First-principles data

Task: estimate the WC result for ordered NiGe₀.₅Si₀.₅ (#31) (biaxially strained by +3% in the (001) plane).
Answer: density of electronic states g(E) within roughly 0.2 eV on either side of the Fermi level 0.281 states/eV per atom

Task: estimate the PET-OMat-S (machine-learned potential) result for GeSi₂N₄ (#6) (+0.5% [010] uniaxial strain).
Answer: volume per atom 11.3 Å³ per atom

Q: What does PBE+D3(BJ) give for TaSbI (#156)?
A: The volume per atom is 25.7 Å³ per atom.

Q: What does PBE give for B₂Te₅ (#87)?
A: The formation energy is 0.17 eV/atom.

Task: estimate the MACE-MPA-0 (machine-learned potential) result for RuFe₇ (#229).
Answer: lowest zone-center optical phonon frequency (negative if imaginary) 142.2 cm^-1

Q: What does PET-OMat-S (machine-learned potential) give for InSc₂YN₄ (#10)?
A: The formation energy is -1.33 eV/atom.

Q: What does HSE06@PBE give for a freestanding sheet of SnZrS₄ (uniaxially strained in-plane by +1.6%, normal to a shortest lattice vector)?
A: The computed energy gap is 1.14 eV.

Q: What does PBE give for BaAl2ZrO6 (I-42m)?
A: The volume per atom is 11.1 Å³ per atom.

Experimentally, SiO2 (P42/mnm) has an optical gap of 8.75 eV (single crystal, 290 K, optical absorption threshold).
Q: What does PBE+D3(BJ) give for rutile-type SiO₂?
A: The computed energy gap is 5.28 eV.

Q: What does MACE-MPA-0 (machine-learned potential) give for NbZrN₂ (#123) (biaxially strained by +1.2% in the (001) plane)?
A: The lowest zone-center optical phonon frequency (negative if imaginary) is 51.02 cm^-1.

Task: estimate the WC result for SnPb (#221).
Answer: volume per atom 28.1 Å³ per atom

Q: What does PBEsol give for TiTaC₂ (#123)?
A: The volume per atom is 10.5 Å³ per atom.

As measured, unstrained BN (cubic, F-43m) has a band gap of 6.0 eV.
Q: What does PBE0 give for BN (F-43m) (-2% biaxial strain in the (001) plane)?
A: The computed energy gap is 6.39 eV.

Q: What does PBE give for MoW₂O₉ (#65) (biaxially strained by -0.8% in the (100) plane)?
A: The computed energy gap is 0.29 eV.

Q: What does PBE+D3(BJ) give for ordered Hf₀.₅Zr₀.₅S₂ (#164) (biaxially strained by +1.5% in the (0001) plane)?
A: The static ε_r is 33.7.

Task: estimate the PBEsol result for In3GaTe2Se2 (F222).
Answer: formation energy -0.28 eV/atom

Task: estimate the PBE+U result for AgGeVO5 (C2/c).
Answer: largest local spin magnetic moment μ_spin 0.000 Bohr magnetons

As measured, Al0.5In0.5P (alloy, F-43m) has a smallest direct gap of 2.69 eV (film, 5 K).
Task: estimate the HSE06 result for InAlP2 (P3m1) (P3m1 order with 17% unlike pairs).
Answer: computed energy gap 1.79 eV

Experiment gives GaN (P63mc) a volume of 11.52 Å³/atom (diffraction).
Task: estimate the PBE result for wurtzite GaN (P63mc).
Answer: volume per atom 11.7 Å³ per atom

Q: What does LDA give for ordered W₀.₅Mo₀.₅Co₃ (#187) (biaxially strained by +0.5% in the (0001) plane)?
A: The magnetic moment per atom is 0.10 μB/atom.

Task: estimate the PBEsol result for In₂Sc₂YN₅ (#107).
Answer: volume per atom 12.4 Å³ per atom

Task: estimate the CHGNet 0.3.0 (machine-learned potential) result for Ti₂CaBaO₆ (#123).
Answer: volume per atom 12.4 Å³ per atom

In experiments on Ge (Fd-3m), the volume is 22.64 Å³/atom (298 K, diffraction).
Q: What does GFN1-xTB (tight binding) give for 4H-Ge (P63/mmc)?
A: The volume per atom is 24.4 Å³ per atom.

Task: estimate the r2SCAN result for SiPN3 (Amm2).
Answer: harmonic average of the effective mass of holes over crystal directions 0.739 m_0